{"formula": "HoB2", "sg": "P6/mmm", "case": "+2% biaxial strain in the (0001) plane", "xc": "PBE+U", "remark": "doubtful: the cell isn't fully relaxed", "net magnetic moment [μB/atom]": 1.35, "experimental value": "unstrained HoB2 (P6/mmm): saturation moment per atom = 3.003 μB (single crystal, 2 K, SQUID magnetization at 5 T along the easy axis)"}
{"formula": "Sc2Fe17C3", "sg": "R-3m", "case": "+2.4% uniaxial strain along [0001]", "xc": "revPBE", "net magnetic moment [μB/atom]": 1.40}